ordered Mg0.5Zn0.5O (space group No. 156), +1.5% biaxial strain in the (0001) plane
functional: HSE06@PBE
theoretical bandgap energy: 3.6 eV
experimental value: Mg0.5Zn0.5O (alloy, P63mc): band gap 4.5 eV (film)

ordered Al0.5Ga1.5O3 (space group No. 146), +3% biaxial strain in the (0001) plane, other dimensions held
functional: r2SCAN+D3(BJ)
theoretical bandgap energy: 3.0 eV
experimental value: Al0.5Ga1.5O3 (alloy, monoclinic beta, C2/m): band gap 5.15 eV (film, XPS energy loss onset)

potassium aluminum molybdate (space group No. 164), at 6 GPa
functional: HSE06@PBE
theoretical bandgap energy: 5.7 eV

ordered SnS0.5Te0.5, two-dimensional structure, +1% biaxial strain in its plane
functional: HSE06@PBE
theoretical bandgap energy: 0.9 eV

CuAu-type In0.5Ga0.5P, -2% biaxial strain in the (001) plane
functional: HSE06@PBE
theoretical bandgap energy: 1.6 eV
experimental value: unstrained In0.5Ga0.5P (phase not stated): band gap 1.86 eV (lattice-matched to GaAs; varies with ordering)

Ba2ZrTiO6 (space group No. 38), +1% uniaxial strain along [100]
functional: hybrid DFT (HSE06)
theoretical bandgap energy: 4.2 eV
experimental value: unstrained Ba2ZrTiO6 (alloy, Pm-3m): band gap 3.3 eV (diffuse reflectance)

AlBNAs (space group No. 187)
functional: vdW-DF-cx
theoretical bandgap energy: 0.0 eV

calcite-type ScBO3 (space group R-3c), +2% biaxial strain in the (11-20) plane
functional: DFT (PBE)
theoretical bandgap energy: 3.9 eV

aluminium tantalate (space group No. 12)
functional: HSE06@PBE
theoretical bandgap energy: 6.0 eV

Co3Ir2Si10 (space group R-3m), -1.6% biaxial strain in the (010) plane
functional: DFT (PBEsol)
theoretical bandgap energy: 0.0 eV

Cs2Ge2Cl5Br (space group No. 65)
functional: HSE06@PBE
theoretical bandgap energy: 1.1 eV

HfZrTi2O8 (space group No. 82), +1% biaxial strain in the (001) plane
functional: DFT (PBEsol)
theoretical bandgap energy: 3.0 eV

HfSnSeS3, two-dimensional structure, +1.6% uniaxial strain in its plane, at right angles to a shortest lattice vector
functional: revPBE
theoretical bandgap energy: 0.3 eV

CoRuNiSi6 (space group No. 156)
functional: DFT (LDA)
theoretical bandgap energy: 0.0 eV

ordered Sn0.5Ge0.25Si0.25 (space group No. 8), +1.6% uniaxial strain along [100], other dimensions held
functional: DFT (PBE)
theoretical bandgap energy: 0.0 eV

BaSrTi2O6 (space group Pm), +3% uniaxial strain along [100]
functional: GW (G₀W₀@PBE)
theoretical bandgap energy: 3.5 eV
experimental value: Ba0.5Sr0.5TiO3 (alloy, Pm-3m): optical gap 3.05 eV (film, spin-coated at 5500 rpm on Si, annealed at 850 C, Tauc plot from reflectance)

Pb6S3SeTe2 (space group No. 12), +0.8% uniaxial strain along [100]
functional: DFT (PBE)
theoretical bandgap energy: 0.5 eV

Ga4TeSe3 (space group P3m1)
functional: HSE06@PBE
theoretical bandgap energy: 1.2 eV

zinc-blende GaAs (space group F-43m), at 3 GPa
functional: GW (G₀W₀@PBE)
theoretical bandgap energy: 1.4 eV
experimental value: GaAs (sphalerite, F-43m) at ambient pressure: band gap 1.43 eV (at Γ)

LiBiV4O12 (space group No. 2), at 2.5 GPa
functional: DFT (r2SCAN)
theoretical bandgap energy: 1.7 eV

Ti2NBr (space group No. 187), +2% biaxial strain in the (0001) plane, other dimensions held
functional: DFT (PBEsol)
theoretical bandgap energy: 0.0 eV

ordered Zr0.125Ti0.875N (space group No. 12), +1% biaxial strain in the (001) plane
functional: PW91
theoretical bandgap energy: 0.0 eV

LaAlTa2S8 (space group No. 8)
functional: HSE06@PBE
theoretical bandgap energy: 1.9 eV

Sn3HfO8 (space group No. 10)
functional: HSE06@PBE
theoretical bandgap energy: 3.0 eV

AlBAs2 (space group No. 160), +3.6% uniaxial strain along [1-100], other dimensions held
functional: DFT (PBEsol)
theoretical bandgap energy: 0.3 eV

AlCu (space group P-6m2), +1% uniaxial strain along [1-100]
functional: DFT (LDA)
theoretical bandgap energy: 0.0 eV
experimental value: unstrained AlCu (C2/m): band gap 0 eV (metallic, no gap)

KNiO2 (space group I-42d)
functional: DFT (PBE)
theoretical bandgap energy: 0.3 eV

TiNiGe2Si2 (space group No. 22)
functional: DFT (PBE)
theoretical bandgap energy: 0.0 eV

InGa5N6 (space group No. 156), +3% biaxial strain in the (0001) plane, other dimensions held
functional: HSE06@PBE
theoretical bandgap energy: 1.8 eV

CoAu2InBi (space group No. 156)
functional: WC
theoretical bandgap energy: 0.0 eV

SrGaAl2Si (space group No. 164), +2% uniaxial strain along [1-100]
functional: RPBE
theoretical bandgap energy: 0.0 eV

TaNbFe4In2 (space group No. 166)
functional: DFT (LDA)
theoretical bandgap energy: 0.0 eV